Computed values

Cd3Hg2Se3TeS [Cm] was studied in Stillinger-Weber (force field) (remark: without LO-TO splitting), where its highest optical phonon frequency at Γ equals 337 cm⁻¹. Zr6C2O [No. 136] was studied in PBEsol (remark: without LO-TO splitting), where its highest optical phonon frequency at Γ equals 603 cm⁻¹. Within SevenNet-0 (machine-learned potential), Hf6RhSn2 [P-62m] (remark: without LO-TO splitting) is found to have a highest optical phonon frequency at Γ of 143 cm⁻¹. B2 Mo0.5W0.5 was studied in EAM (force field) (remark: without LO-TO splitting), where its highest optical phonon frequency at Γ equals 196 cm⁻¹. Within PBEsol, Sc2Ti2BiSb [No. 107] (remark: without LO-TO splitting) is found to have a highest optical phonon frequency at Γ of 264 cm⁻¹. Within PET-OMAD-S (machine-learned potential), SbBPAs [No. 160] (remark: without LO-TO splitting) is found to have a highest optical phonon frequency at Γ of 787 cm⁻¹. Within CHGNet 0.3.0 (machine-learned potential), CuCo2IO6 [No. 146] (remark: without LO-TO splitting) is found to have a highest optical phonon frequency at Γ of 694 cm⁻¹. Within SevenNet-l3i5 (machine-learned potential), Nb3Co4Ge4 [No. 71] (remark: without LO-TO splitting) is found to have a highest optical phonon frequency at Γ of 319 cm⁻¹. Within HSE03, MgLu2S3 [No. 164] (remark: without LO-TO splitting) is found to have a highest optical phonon frequency at Γ of 350 cm⁻¹. CS14 [No. 166] was studied in LDA (remark: without LO-TO splitting), where its highest optical phonon frequency at Γ equals 1543 cm⁻¹. Within PBEsol, an isolated sheet of tin(IV) sulfide (SnS2) (remark: without LO-TO splitting) is found to have a highest optical phonon frequency at Γ of 357 cm⁻¹. lithium ruthenate (Li2RuO3) [No. 71] was studied in MACE-MPA-0 (machine-learned potential) (remark: without LO-TO splitting), where its highest optical phonon frequency at Γ equals 485 cm⁻¹. Experiment gives Li2RuO3 (monoclinic dimerized honeycomb (valence bond crystal), P21/m) a highest zone-centre phonon of 700 cm⁻¹ (single crystal, 300 K, infrared reflectance with Lorentz fit). SrAg2Pb2 [No. 129] was studied in HSEsol (remark: without LO-TO splitting), where its highest optical phonon frequency at Γ equals 152 cm⁻¹. Within MACE-MPA-0 (machine-learned potential), Ti3NbRu3Co [No. 99] (remark: without LO-TO splitting) is found to have a highest optical phonon frequency at Γ of 325 cm⁻¹. BaPt3B [No. 99] was studied in PET-OMat-S (machine-learned potential) (remark: without LO-TO splitting), where its highest optical phonon frequency at Γ equals 471 cm⁻¹. Within PBEsol, YSc2Sn4 [Immm] (remark: without LO-TO splitting) is found to have a highest optical phonon frequency at Γ of 234 cm⁻¹.